{"compound": "InGa3Al2N6", "space_group": "Cm", "system": "+2% uniaxial strain along [010]", "method": "DFT (r2SCAN)", "longest distance from In to its first shell of neighbours [Å]": 2.134, "mean transverse strain [%]": -0.501}
{"compound": "ScGaN2", "space_group": "P3m1", "system": "on the lattice of InGaN2", "method": "DFT (LDA)", "shear modulus (Hill average) [GPa]": 61.94, "Young's modulus (Hill average) [GPa]": 162.1, "elastic constant C11 [GPa]": 250.9, "elastic constant C12 [GPa]": 96.10, "elastic constant C13 [GPa]": 87.76}
{"compound": "Al2CoCu", "space_group": "P4/mmm", "system": "+1.6% uniaxial strain along [110]", "method": "MACE-MPA-0 (machine-learned potential)", "volume [Å³/atom]": 12}
{"compound": "TaSSe", "system": "sheet", "method": "DFT-PBEsol", "remark": "doubtful", "work function [eV]": 5.0}
{"compound": "In2Ga2P3Sb", "space_group": "Amm2", "system": "+1% biaxial strain in the (010) plane", "method": "DFT-PBEsol", "lattice constant a [Å]": 4.126, "lattice constant b [Å]": 8.209, "lattice constant c [Å]": 11.84, "density [g/cm³]": 4.836, "mean distance to the nearest neighbour [Å]": 2.473, "shortest distance from P to its first shell of neighbours [Å]": 2.402}
{"compound": "CoPd2NiGe4", "space_group": "Pm", "system": "+0.75% uniaxial strain along [001]", "method": "DFT (LDA)", "longest distance from Ni to its first shell of neighbours [Å]": 2.885, "mean transverse strain [%]": -0.269}
{"compound": "Ga2PAs", "space_group": "Pmn21", "system": "+2% biaxial strain in the (001) plane, other dimensions held", "method": "DFT-PBEsol", "lowest optical phonon at the zone centre (negative if imaginary) [cm⁻¹]": 76.75}
{"compound": "Ni3Fe", "space_group": "R-3m", "system": "+1% biaxial strain in the (11-20) plane", "method": "EAM (force field)", "energy relative to the unstrained cell [meV/atom]": 2.910, "mean in-plane stress, positive in tension [GPa]": 4.268}
{"compound": "glaserite-type K3NaCr2O8", "system": "at 3 GPa", "method": "DFT (r2SCAN)", "volume [Å³/atom]": 15, "lab value": "K3NaCr2O8 (P-3m1) at ambient pressure: volume 15.96 Å³/atom (diffraction)"}
{"compound": "NbTi3Si3Ge", "space_group": "Pm", "system": "+2% uniaxial strain along [100], other dimensions held", "method": "DFT-PBEsol", "density of states within about 0.2 eV of the Fermi level [states/eV per atom]": 0.603, "energy relative to the unstrained cell [meV/atom]": 3.116, "uniaxial stress, positive in tension [GPa]": 3.231}
{"compound": "Fe2Co2PdNi3", "space_group": "Pmm2", "system": "+4.5% shear strain between [100] and [010]", "method": "DFT-PBEsol", "net moment [μB/atom]": 1.4}
{"compound": "Al3InSb2As2", "space_group": "Pmm2", "method": "DFT-PBE", "remark": "doubtful: it includes the strain energy of another functional's geometry", "energy of formation [eV/atom]": -0.3}